Simulation summary

optB86b-vdW+U run on Ba2MnS3 (#62) (remark: not the ground state) finished: maximum local spin moment = 4.469 μ_B; vs experiment: ordered moment = 3.38 μB (orthorhombic Pnma, single crystal, for Mn, 4 K, single-crystal neutron diffraction)